Ca3Ir4Si4 (I-43m): calculated and measured properties

Volume. Calculations give 18.93 Å³/atom with GGA-PBE and 18.58 Å³/atom with r²SCAN. Measurements give 18.55 Å³/atom (diffraction).